r2SCAN gives CoCO3 (#167) (uniaxial [0001] strain of +1.5%) a max. atomic spin moment ms of 2.588 μB, a strain energy of 0.802 meV per atom and a uniaxial tensile stress (negative in compression) of 1.853 GPa. In the lab, MnI2 (CdI2 type, P-3m1) shows an ordered moment of 4.6 μB (for Mn, helimagnetic phase). LDA gives MnI2 (#12) a max. atomic spin moment ms of 4.165 μB. Experimentally, CoCl2 (R-3m) has an ordered moment of 3 μB (for Co, by neutron diffraction). r2SCAN gives CoCl2 (#122) (remark: not the ground state) a max. atomic spin moment ms of 2.594 μB. PBE gives Y3Ni6Ga2 (#229) a max. atomic spin moment ms of 0.000 μB. PBEsol predicts that Sr2HfMnO6 (#123) (20 GPa) (remark: not the ground state) has a max. atomic spin moment ms of 2.583 μB. r2SCAN predicts that Co2Mn3SbO8 (#166) has a max. atomic spin moment ms of 4.290 μB. Experimentally, unstrained YCrO3 (orthorhombic perovskite, Pnma) has an ordered moment of 3 μB (for Cr, neutron diffraction). PBE predicts that orthorhombic YCrO3 (biaxially strained by -1.5% in the (001) plane, cell otherwise fixed) (remark: not the ground state) has a max. atomic spin moment ms of 2.742 μB, a strain energy of 7.609 meV per atom and a direction-averaged in-plane stress σip (positive for tension) of -7.083 GPa. PBE gives Cr11MnAsP6 (#6) a max. atomic spin moment ms of 1.630 μB. LAK predicts that WCrO4 (Cmmm) has a max. atomic spin moment ms of 2.832 μB. Measurements on MnTe (P63/mmc) find an ordered moment of 4.8 μB (hexagonal NiAs type, for Mn, neutron diffraction). r2SCAN gives alpha-MnTe (P63/mmc) a max. atomic spin moment ms of 4.249 μB. r2SCAN predicts that CaYFe4O7 (#5) has a max. atomic spin moment ms of 3.690 μB. PBEsol gives MnGe3SSe3 (#6) a max. atomic spin moment ms of 4.251 μB. Experiment gives Li2CoCl4 (Cmmm) an ordered moment of 2.19 μB (for Co, in a crystal that orders only below 7 K, at 3.5 K, by neutron diffraction, on a powder). PBE predicts that Li2CoCl4 (#65) (biaxial ε∥ = -4.5%, (001) plane) has a max. atomic spin moment ms of 2.506 μB, a strain energy of 14.68 meV per atom and a direction-averaged in-plane stress σip (positive for tension) of -2.784 GPa. rVV10 predicts that Sr2CoWS6 (#225) (2 GPa) has a max. atomic spin moment ms of 0.962 μB. PBE predicts that Co2IrNiAs2 (#189) (biaxial ε∥ = +1%, (0001) plane) has a max. atomic spin moment ms of 0.532 μB, a strain energy of 0.927 meV per atom and a direction-averaged in-plane stress σip (positive for tension) of 1.098 GPa. PBE gives Ta3VS10 (#99) (4 GPa) (remark: doubtful) a max. atomic spin moment ms of 0.292 μB. PBE+U predicts that CsTl2FeF6 (Fm-3m) has a max. atomic spin moment ms of 4.420 μB. As measured, unstrained MnPS3 (monoclinic layered, antiferromagnetic, C2/m) has an ordered moment of 4.43 μB (for Mn, neutron powder diffraction). rev-vdW-DF2 predicts that MnPS3 (#12) (biaxial ε∥ = -1.6%, (001) plane) has a max. atomic spin moment ms of 4.126 μB, a strain energy of 4.572 meV per atom and a direction-averaged in-plane stress σip (positive for tension) of -2.239 GPa. Experiment gives MnGeO3 (R-3) an ordered moment of 4.6 μB (for Mn, at 4.2 K, by neutron diffraction, on a powder). revTPSS gives ilmenite-type MnGeO3 (#148) (uniaxial [0001] strain of -3.6%) a max. atomic spin moment ms of 4.385 μB. PBEsol+U gives SrV2P4O14 (#2) a max. atomic spin moment ms of 1.511 μB. In experiments on CrSBr (Pmmn), the ordered moment is 3.09 μB (orthorhombic FeOCl-type, for Cr, 1.8 K, neutron powder diffraction). HSE06 predicts that CrSBr (#59) has a max. atomic spin moment ms of 3.102 μB. PBE predicts that HfTi2VO8 (#47) (sheared by +3.6% between the [010] and [001] axes) has a max. atomic spin moment ms of 0.829 μB, a strain energy of 1.985 meV per atom and a stress in shear of 1.605 GPa. PBE+U predicts that SrV3O7 (#59) has a max. atomic spin moment ms of 1.070 μB. As measured, unstrained NaFeO2 (β, Pna21) has an ordered moment of 4.2 μB (for Fe, 290 K). PBEsol gives NaFeO2 (#12) (biaxial ε∥ = +2%, (001) plane) a max. atomic spin moment ms of 3.656 μB, a strain energy of 6.995 meV per atom and a direction-averaged in-plane stress σip (positive for tension) of 5.442 GPa. LDA gives Ca3Mn2O7 (Cmcm) (-2.4% biaxial strain in the (001) plane) a max. atomic spin moment ms of 2.745 μB. PBE+U predicts that Sr2Ca2Mn2O7 (#14) has a max. atomic spin moment ms of 3.800 μB. r2SCAN gives LiFeVF6 (#102) a max. atomic spin moment ms of 3.830 μB. r2SCAN gives CsCrNb2O7 (Pmc21) a max. atomic spin moment ms of 2.940 μB. HSE06 predicts that Ba2RuNbO6 (#123) (biaxial ε∥ = +3%, (110) plane) has a max. atomic spin moment ms of 0.828 μB. PBE gives Sc2CoHfGe3 (#62) a max. atomic spin moment ms of 0.000 μB. r2SCAN predicts that Cs3K3CoO4 (#186) has a max. atomic spin moment ms of 2.540 μB. PBE predicts that LuScNi12P7 (#174) has a max. atomic spin moment ms of 0.000 μB.